Computed values

MgS<sub>4</sub>Se<sub>2</sub>Zn<sub>5</sub> (space group No. 156), fixed CdZn<sub>5</sub>S<sub>4</sub>Se<sub>2</sub> cell / GLLB-SC / calculated lowest direct bandgap: 2.831 eV
O<sub>12</sub>Sb<sub>6</sub>W (space group No. 148) / AM05 (remark: doubtful) / electron effective mass: 1.01 m0
VFeRhPt (space group Pmmm) / DFT (PBEsol) (remark: doubtful) / ΔH<sub>f</sub>: -0.40 eV/atom
Mg<sub>3</sub>SeTe<sub>3</sub>Zn (space group No. 160) / r2SCAN meta-GGA / volume: 30.5 Å³ per atom
Cs3RbO4 (space group C2) / r2SCAN meta-GGA / relative permittivity ε<sub>r</sub> (electronic contribution, averaged over directions): 2.939 / long-wavelength refractive index n<sub>∞</sub> averaged over polarisation directions: 1.714
Ge<sub>5</sub>S<sub>2</sub>SnTe<sub>4</sub> (space group No. 8) / r2SCAN meta-GGA / volume: 26.8 Å³ per atom
Mg<sub>4</sub>O<sub>6</sub>SnZn (space group No. 12) / DFT (PBEsol) / transverse elastic wave velocity in the polycrystal: 3.057 km/s / elastic-constant Debye temperature T<sub>D</sub>: 465.5 K
CsH<sub>2</sub>PtRb (space group No. 160) / DFT (PBEsol) (remark: without LO-TO splitting) / highest phonon wavenumber at q = 0 (without LO–TO splitting): 2025 1/cm
CLaMo<sub>2</sub>Si<sub>2</sub> (space group No. 123) / DFT (PBEsol) / frequency of the lowest Γ-point optical mode (negative values denote imaginary frequencies): 128.3 1/cm
BaYB2O6 (space group R-3) / r2SCAN meta-GGA / density of states within about 0.2 eV of the Fermi energy: 0.859 states/eV per atom / G<sub>H</sub>: 27.25 GPa / Young's modulus (Voigt–Reuss–Hill average): 73.18 GPa / stiffness matrix element C11: 151.7 GPa / stiffness matrix element C12: 62.31 GPa / stiffness matrix element C13: 60.80 GPa
Au<sub>3</sub>Sc<sub>2</sub>Zn (space group No. 164) / HISS+SOC / volume: 18.1 Å³ per atom
NbO<sub>4</sub>Y (space group No. 13) / SOGGA / frequency of the lowest Γ-point optical mode (negative values denote imaginary frequencies): 145.2 1/cm
AuO<sub>4</sub>Sr<sub>2</sub> (space group No. 139), fixed Sr<sub>2</sub>CuO<sub>4</sub> cell / r2SCAN+rVV10 / density of states within about 0.2 eV of the Fermi energy: 0.085 states/eV per atom
ordered Cd<sub>0.25</sub>Hg<sub>0.75</sub>Te (space group No. 160), at p = 2 GPa / DFT (PBEsol) / frequency of the lowest Γ-point optical mode (negative values denote imaginary frequencies): 16.04 1/cm
CaRhCu4 (space group F-43m) / r2SCAN meta-GGA / volume: 14.1 Å³ per atom
AsCd<sub>2</sub>O<sub>6</sub>Y (space group No. 146) / HSE06 hybrid DFT / calculated E<sub>g</sub>: 3.54 eV
Hf4AuGeN2 (space group P-6m2) / MACE-MPA-0 (machine-learned potential) / frequency of the lowest Γ-point optical mode (negative values denote imaginary frequencies): 41.40 1/cm
Ac<sub>2</sub>Br<sub>2</sub>SSe (space group No. 115), biaxially strained by +1% in the (001) plane / HSE06 hybrid DFT / calculated lowest direct bandgap: 4.161 eV
In (space group No. 166) / r2SCAN meta-GGA (remark: doubtful) / ⟨v<sub>F</sub>⟩: 11.74 10⁵ m/s
Ir2RhCu (space group P4mm) / DFT (PBEsol) / volume: 13.3 Å³ per atom
HfO<sub>6</sub>Ti<sub>2</sub> (space group No. 8) / DFT (PBEsol) / frequency of the lowest Γ-point optical mode (negative values denote imaginary frequencies): -107.1 1/cm / relative permittivity ε<sub>r</sub> (electronic contribution, averaged over directions): 6.076 / long-wavelength refractive index n<sub>∞</sub> averaged over polarisation directions: 2.465
La<sub>2</sub>NiPd (space group No. 123) / r2SCAN meta-GGA / density of states within about 0.2 eV of the Fermi energy: 0.849 states/eV per atom / unscreened plasma energy averaged over polarisation directions: 5.044 eV / basal-plane Drude plasma energy ħω_p: 5.144 eV / Drude plasma energy ħω_p along the c axis: 4.838 eV / ⟨ρλ⟩ (orientational average): 10.70 10⁻¹⁶ Ω m² / ρλ perpendicular to the c-axis: 10.13 10⁻¹⁶ Ω m²
Al<sub>2</sub>BiO<sub>8</sub>Sb (space group No. 65) / DFT-LDA / volume: 10.4 Å³ per atom
As<sub>2</sub>BaPt (space group No. 63) / HSE06 hybrid DFT / calculated E<sub>g</sub>: 0.00 eV
CMoTi (space group No. 31) / DFT-LDA / calculated E<sub>g</sub>: 0.00 eV
BiInO3 (space group Pnma) / r2SCAN meta-GGA / ε<sub>s</sub>: 61.2 [expt.: BiInO3 (Pnma): static permittivity = 45 (film, impedance analyser)]
Co<sub>2</sub>Mo<sub>3</sub>Ni (space group No. 187), fixed Mo<sub>3</sub>Ru<sub>2</sub>Ni cell / r2SCAN meta-GGA / frequency of the lowest Γ-point optical mode (negative values denote imaginary frequencies): -62.92 1/cm
CaSe<sub>2</sub>Sn (space group No. 166) / DFT (PBEsol) / stiffness matrix element C33: 85.28 GPa / stiffness matrix element C44: 44.41 GPa / Poisson's ratio (Hill): 0.263 / v<sub>L</sub> (polycrystal): 4.323 km/s / transverse elastic wave velocity in the polycrystal: 2.451 km/s / elastic-constant Debye temperature T<sub>D</sub>: 272.9 K
rhombohedral AlBiO<sub>3</sub>, biaxially strained by +2.4% in the (11-20) plane / r2SCAN meta-GGA (remark: doubtful: two programs disagree under PBEsol) / ε<sub>s</sub>: 36.2 [expt.: unstrained AlBiO3 (rhombohedral, R3c): static permittivity = 94.2 (ceramic, 298 K)]
AlPdTi (space group No. 194), (0001) in-plane biaxial strain of +2%, no out-of-plane cell relaxation / DFT (PBEsol) / density of states within about 0.2 eV of the Fermi energy: 0.704 states/eV per atom / E(ε) − E(0): 13.48 meV/atom / average in-plane stress (σ<sub>xx</sub> + σ<sub>yy</sub>)/2 (tensile > 0): 6.902 GPa
B<sub>6</sub>Sc<sub>2</sub>W (space group No. 191) / r2SCAN meta-GGA / mass per unit volume: 6.737 g cm⁻³ / avg. NN distance r<sub>NN</sub>: 1.991 Å / length of lattice vector a: 5.340 Å / cell length c: 3.379 Å / mean bond length between the W site and its 12 nearest neighbours: 2.439 Å
HfPdRh<sub>2</sub> (space group No. 123) / HSE06 hybrid DFT / frequency of the lowest Γ-point optical mode (negative values denote imaginary frequencies): 126.9 1/cm